Computed values

## BrCl3Sr4Te2 (Cm)
r2SCAN results
a: 18.39 Å
b: 4.825 Å
c-axis length: 8.365 Å
theoretical density: 3.977 g cm⁻³
mean nearest-neighbour distance: 3.055 Å
angle between the a and c axes of the conventional cell: 117.0 deg

## Br2ClHK4 (P2/m), (001) in-plane biaxial strain of +2.25%
r2SCAN results
a: 7.941 Å
b: 4.585 Å
c-axis length: 7.660 Å
theoretical density: 2.236 g cm⁻³
mean nearest-neighbour distance: 3.139 Å
min. Cl–1NN distance: 3.154 Å

## Al2B3N5 (Imm2)
r2SCAN results
a: 2.759 Å
b: 13.72 Å
c-axis length: 4.001 Å
theoretical density: 3.429 g cm⁻³
mean nearest-neighbour distance: 1.638 Å
min. N–1NN distance: 1.580 Å

## AcO6ScTe (P312)
r2SCAN results
a: 5.372 Å
c-axis length: 5.313 Å
theoretical density: 6.198 g cm⁻³
mean nearest-neighbour distance: 2.019 Å

## ZrRh2Ga intermetallic (Immm)
r2SCAN results
a: 4.224 Å
b: 4.216 Å
theoretical density: 9.814 g cm⁻³
mean nearest-neighbour distance: 2.734 Å
average distance from Zr to its 12 nearest neighbors: 2.819 Å

## calcium tin nitride CaSnN2 (I-42d)
HSE06 results
a: 5.606 Å
c-axis length: 8.074 Å
theoretical density: 4.890 g cm⁻³
mean nearest-neighbour distance: 2.149 Å

## BaNiO3 (barium nickelate) (P6_3mc)
PBEsol results
a: 5.587 Å
c-axis length: 4.792 Å
theoretical density: 6.256 g cm⁻³
mean nearest-neighbour distance: 2.054 Å
observed: a = 5.631, c = 4.808 Å (diffraction)

## Zr4CdGa intermetallic (I422), +1% uniaxial deformation along [110]
r2SCAN results
a: 6.982 Å
c-axis length: 5.288 Å
theoretical density: 7.049 g cm⁻³
mean nearest-neighbour distance: 2.851 Å
min. Ga–1NN distance: 2.644 Å
d_max from Ga to its first coordination shell: 2.976 Å

## cadmium mercury zinc sulfide Cd2Hg3ZnS6 (Cm)
HSE06 results
a: 15.24 Å
b: 4.115 Å
c-axis length: 9.817 Å
theoretical density: 6.064 g cm⁻³
mean nearest-neighbour distance: 2.488 Å
angle between the a and c axes of the conventional cell: 105.3 deg

## tin germanide SnGe3 (P3m1)
r2SCAN results
a: 4.162 Å
c-axis length: 6.882 Å
theoretical density: 5.415 g cm⁻³
mean nearest-neighbour distance: 2.515 Å
min. Sn–1NN distance: 2.592 Å
d_max from Sn to its first coordination shell: 2.661 Å

## Al5GaN5P (P3m1)
PBEsol results
a: 3.210 Å
c-axis length: 15.86 Å
theoretical density: 3.587 g cm⁻³
mean nearest-neighbour distance: 1.941 Å
min. P–1NN distance: 2.207 Å
d_max from P to its first coordination shell: 2.375 Å

## ZrAg5 intermetallic (P4/mmm)
r2SCAN results
a: 2.964 Å
c-axis length: 12.34 Å
theoretical density: 9.655 g cm⁻³
mean nearest-neighbour distance: 2.899 Å

## beta-tungsten diphosphide
r2SCAN results
a: 3.182 Å
b: 11.17 Å
c-axis length: 4.991 Å
theoretical density: 9.202 g cm⁻³
mean nearest-neighbour distance: 2.267 Å
min. P–1NN distance: 2.158 Å
observed: a = 3.164, c = 4.98 Å (orthorhombic Cmc2_1, powder X-ray diffraction, on the paper's own axes), density 9.17 g/cm³ (MoP2 type)

## Ge2SeSnTe2 (P3m1)
r2SCAN+rVV10 results
a: 4.182 Å
c-axis length: 10.86 Å
theoretical density: 6.038 g cm⁻³
mean nearest-neighbour distance: 2.819 Å

## BaCa4Cd intermetallic (P4/mmm)
r2SCAN results
a: 3.966 Å
c-axis length: 15.66 Å
theoretical density: 2.763 g cm⁻³
mean nearest-neighbour distance: 3.646 Å
average distance from Cd to its 8 nearest neighbors: 3.333 Å

## La2O2Se (lanthanum oxyselenide) (I4/mmm), (001) in-plane biaxial strain of +1%
r2SCAN results
a: 4.060 Å
c-axis length: 12.68 Å
theoretical density: 6.175 g cm⁻³
mean nearest-neighbour distance: 2.590 Å
min. Se–1NN distance: 3.469 Å
d_max from Se to its first coordination shell: 4.394 Å

## Y3Zn2Ga intermetallic (C2/m)
r2SCAN results
a: 8.727 Å
b: 5.041 Å
c-axis length: 6.191 Å
theoretical density: 5.697 g cm⁻³
mean nearest-neighbour distance: 3.033 Å
average distance from Ga to its 8 nearest neighbors: 3.086 Å

## MnCo4Pd intermetallic (P2/m)
r2SCAN results
a: 4.378 Å
b: 2.648 Å
c-axis length: 6.303 Å
theoretical density: 9.032 g cm⁻³
mean nearest-neighbour distance: 2.467 Å
angle between the a and c axes of the conventional cell: 92.63 deg

## cadmium zinc tungsten oxide CdZn3W4O16 (P2), (100) in-plane biaxial strain of +1%
r2SCAN results
a: 6.759 Å
b: 5.841 Å
c-axis length: 6.995 Å
theoretical density: 7.823 g cm⁻³
mean nearest-neighbour distance: 1.877 Å
min. O–1NN distance: 1.783 Å

## CGe3Si2Sn2 (Amm2), pressurized to 8 GPa
r2SCAN results
a: 3.727 Å
b: 7.740 Å
c-axis length: 10.95 Å
theoretical density: 5.504 g cm⁻³
mean nearest-neighbour distance: 2.219 Å
min. Ge–1NN distance: 2.283 Å

## GeSbTe3 (P2_1/m), pressurized to 0.5 GPa
r2SCAN+rVV10 results
a: 7.040 Å
b: 4.101 Å
c-axis length: 10.34 Å
theoretical density: 6.422 g cm⁻³
mean nearest-neighbour distance: 2.871 Å
min. Te–1NN distance: 2.759 Å

## 8H-zinc sulfide, (11-20) in-plane biaxial strain of -0.8%
r2SCAN results
a: 3.793 Å
c-axis length: 24.71 Å
theoretical density: 4.173 g cm⁻³
mean nearest-neighbour distance: 2.324 Å
min. Zn–1NN distance: 2.323 Å
d_max from Zn to its first coordination shell: 2.330 Å
observed: unstrained ZnS (8H, P63mc): a = 3.82, c = 24.96 Å; unstrained ZnS (phase not stated): density 4.04 g/cm³

## InGaNAs (R3m)
r2SCAN results
a: 3.738 Å
c-axis length: 37.82 Å
theoretical density: 5.952 g cm⁻³
mean nearest-neighbour distance: 2.195 Å
min. In–1NN distance: 2.145 Å
d_max from In to its first coordination shell: 2.241 Å

## ScInSe2 (P63/mmc), -2% biaxial strain in the (0001) plane
HSE06 results
a: 3.827 Å
c-axis length: 15.61 Å
theoretical density: 5.330 g cm⁻³
mean nearest-neighbour distance: 2.831 Å
min. Sc–1NN distance: 2.700 Å
d_max from Sc to its first coordination shell: 2.700 Å